crystal  space group  system  functional  remark  result  expt.
antiperovskite Co₃ZnC  -  ↑↓↑↓ spin stacking of (111) planes  GGA-PBEsol  doubtful  near-Fermi-level density of states (DOS, window half-width ≈ 0.4 eV) 0.972 states/eV per atom  -
wurtzite CdSe  P63mc  -  PBE+D3(BJ)  -  average volume per atom 28.9 Å³/atom  volume = 28.05 Å³/atom (diffraction)